Simulation summary

- ScTiNi2Pd4 (#115): PBEsol volume 13.9 Å³/atom
- CsAcTe2 (R-3m): HSE06 volume 46.4 Å³/atom
- ZrV5Ir2 (#115): r2SCAN volume 14.5 Å³/atom
- TiHfZr7 (#187): PET-OMAD-S (machine-learned potential) volume 21.4 Å³/atom
- Yb4H4Br3Cl (#107): PBEsol volume 18.1 Å³/atom
- CaIn2TeS3 (#5): r2SCAN volume 28.2 Å³/atom
- Ti6Si2C (P-62m): MS-PBEl volume 14.2 Å³/atom
- tetragonal Na3SbS4 (P-421c): MACE-MPA-0 (machine-learned potential) volume 24.2 Å³/atom; vs observed: volume 23.39 Å³/atom (diffraction)
- Ni2InSn3 (#132): PET-OMat-S (machine-learned potential) volume 20.4 Å³/atom
- AuAlGeSe4 (#5): r2SCAN volume 24.9 Å³/atom
- Pd5Zn (#123): PBEsol volume 14.3 Å³/atom
- NiCu3 (#166): SevenNet-l3i5 (machine-learned potential) volume 11.6 Å³/atom
- Hf3V3Ag4 (#38): PBEsol volume 16.9 Å³/atom
- Al2B2P3Sb (#160): PET-OMat-S (machine-learned potential) volume 18.0 Å³/atom
- Ta2RuCo3Ni2 (#65): r2SCAN+rVV10 volume 12.3 Å³/atom
- La3YSc4Pt8 (#139): PBEsol volume 19.9 Å³/atom